{"compound": "TiMo3S2Se6", "space_group": "Cm, #8", "method": "HSEsol", "density of states within about 0.4 eV of the Fermi level [states/eV per atom]": 0.175}
{"compound": "tetradymite-type Bi2Te2Se", "system": "point defect As_Bi, sublattice concentration 1/14", "method": "GW (G0W0@r2SCAN)", "calculated widest gap near the Fermi level [eV]": 0.632, "calculated gap between filled and empty levels [eV]": 0.632, "measured": "Bi2Te2Se (R-3m): band gap 0.3 eV (n-type)"}
{"compound": "Zr4AsN3", "space_group": "Pm-3m, #221", "method": "PET-OMAD-S (machine-learned potential)", "remark": "doubtful: the cell and its end members may not have kept one structure", "energy of mixing from ZrN and ZrAs in the Fm-3m structure [meV/atom]": 468.9}
{"compound": "W2SnTe3SSe2", "system": "two-dimensional crystal", "method": "PBEsol", "work function [eV]": 4.7}
{"compound": "MnFe3Co(010) surface", "space_group": "Cm, #8", "system": "3.9 Å thick film", "method": "HSE06", "remark": "doubtful", "work function [eV]": 4.8}
{"compound": "In2Bi2Se5", "space_group": "P-3m1, #164", "system": "neutral point defect In_Se (next to 3 Bi and 3 In), 36-atom cell, μi = μi(pure element)", "method": "optB88-vdW", "remark": "doubtful: it includes the strain energy of another functional's geometry", "formation energy [eV]": 1.6}
{"compound": "W2Pt3Pd(110) surface", "space_group": "Pmm2, #25", "system": "9.0 Å thick film", "method": "r2SCAN", "mean distance to the nearest neighbour [Å]": 2.649, "distance between the film's outermost nuclei [Å]": 6.938, "shortest distance between two atoms [Å]": 2.552}
{"compound": "Y5Bi4S", "space_group": "I4/m, #87", "system": "neutral point defect v_Bi, 30-atom cell, μi = μi(pure element)", "method": "MACE-MPA-0 (machine-learned potential)", "formation energy [eV]": 2.8}
{"compound": "Pd5Au", "space_group": "C2/m", "system": "(100) surface, 11.3 Å film", "method": "HSE12", "remark": "doubtful: it includes the strain energy of another functional's geometry", "surface energy [J/m²]": 1.2}
{"compound": "rock salt strontium monosulfide(110) surface", "system": "6.3 Å thick film", "method": "HISS", "calculated band gap [eV]": 2.6, "measured": "bulk SrS (face-centred cubic, Fm-3m): band gap 4.3 eV"}
{"compound": "TaW2Mo(110) surface", "space_group": "F-43m, #216", "system": "11.2 Å thick film", "method": "rev-vdW-DF2", "density of states within about 0.2 eV of the Fermi level [states/eV per atom]": 0.694}
{"compound": "BaMg2Bi2(101) surface", "space_group": "I4/mmm, #139", "system": "4.4 Å thick film", "method": "r2SCAN", "ionization energy [eV]": 4.0}
{"compound": "RbSbO2", "space_group": "C2/c", "system": "neutral Cu interstitial, 32-atom cell", "method": "r2SCAN", "calculated widest gap near the Fermi level [eV]": 1.513, "calculated gap between filled and empty levels [eV]": 0.417}
{"compound": "In8PAs7", "space_group": "Cm", "system": "S substituting for As (site 4 of 7), 1 in 21", "method": "r2SCAN+D3(BJ)-ATM", "remark": "doubtful", "substitution energy [eV]": -0.1}
{"compound": "Au2ZnAl2(010) surface", "space_group": "Pmmn, #59", "system": "8.7 Å thick film", "method": "r2SCAN+D3(BJ)", "surface energy [J/m²]": 1.4}
{"compound": "W2STe3", "space_group": "P-3m1", "system": "Mo substituting for W (next to 6 Te), 1 in 12", "method": "HSE06", "calculated widest gap near the Fermi level [eV]": 0.417, "calculated gap between filled and empty levels [eV]": 0.417}
{"compound": "Y3Ag3Si2Ge", "space_group": "P31m", "system": "As substituting for Si, 1 in 6", "method": "HSE06", "density of states within about 0.4 eV of the Fermi level [states/eV per atom]": 0.151}
{"compound": "NaBaHgBi", "space_group": "F-43m, #216", "system": "neutral point defect Na_Hg, 32-atom cell, μi = μi(pure element)", "method": "r2SCAN", "formation energy [eV]": 0.7}
{"compound": "LaPd7As2", "space_group": "I4/mmm, #139", "method": "MACE-MPA-0 (machine-learned potential)", "formation energy [eV per atom]": -0.5}
{"compound": "Pd4Ag3Te", "space_group": "I4/mmm, #139", "system": "neutral point defect v_Te, 32 atoms per supercell", "method": "PBEsol", "density of states within about 0.4 eV of the Fermi level [states/eV per atom]": 0.390}
{"compound": "Ba2SrUO6", "space_group": "R-3", "system": "neutral Ba vacancy, 30-atom cell, from the pure elements", "method": "PBEsol", "formation energy [eV]": 8.2}
{"compound": "post-titanite CaGe2O5", "system": "point defect Au_Ge (6-fold site), sublattice concentration 1/8", "method": "LDA", "remark": "doubtful: the moment doesn't fit the electron count, so bands are partly filled on this k-mesh", "net spin moment of the cell [μB]": 0.584, "largest spin moment on one atom [μB]": 0.211}
{"compound": "pyrite-type iron difluoride", "system": "neutral point defect v_Fe, 24 atoms per supercell", "method": "PBEsol", "mean outward shift of the defect site's first shell of neighbours [Å]": 0.262, "largest shift of a host atom [Å]": 0.266}
{"compound": "Ca6MoO8", "space_group": "I4/mmm, #139", "method": "PBEsol+U", "density of states within about 0.4 eV of the Fermi level [states/eV per atom]": 0.252, "spin polarisation near the Fermi level [%]": 100, "largest spin moment on one atom [μB]": 1.836}
{"compound": "TaFePt14", "space_group": "P4/mmm, #123", "system": "neutral point defect v_Pt (site 1 of 5), 32-atom cell, μi = μi(pure element)", "method": "r2SCAN", "formation energy [eV]": 0.7}
{"compound": "chalcopyrite copper indium disulfide", "method": "PET-OMat-S (machine-learned potential)", "volume [Å³ per atom]": 22, "measured": "volume 21.04 Å³/atom (diffraction)"}
{"compound": "InSbSe3(100) surface", "space_group": "Pnma, #62", "system": "5.0 Å thick film", "method": "PET-OMAD-S (machine-learned potential)", "surface energy [J/m²]": 0.2}
{"compound": "VWMoMn", "space_group": "F-43m, #216", "system": "neutral point defect W_Mn, 32 atoms per supercell", "method": "r2SCAN+rVV10", "remark": "doubtful: the moment doesn't fit the electron count, so bands are partly filled on this k-mesh", "net spin moment of the cell [μB]": 3.349, "largest spin moment on one atom [μB]": 1.868}
{"compound": "MoCoNi2Si5(100) surface", "space_group": "Imm2, #44", "system": "7.6 Å thick film", "method": "PBEsol", "surface energy [J/m²]": 1.8}
{"compound": "Ti5Sn3", "space_group": "P63/mcm", "system": "Rh substituting for Ti (8-fold site), 1 in 20", "method": "HSEsol", "density of states within about 0.4 eV of the Fermi level [states/eV per atom]": 0.522}
{"compound": "Be2Hf(11-20) surface", "space_group": "P6/mmm, #191", "system": "7.5 Å thick film", "method": "r2SCAN+rVV10", "work function [eV]": 4.5}
{"compound": "Zn2InAl2", "space_group": "I4/mmm", "system": "(100) surface, 5.9 Å film", "method": "r2SCAN+SOC", "surface energy [J/m²]": 0.9}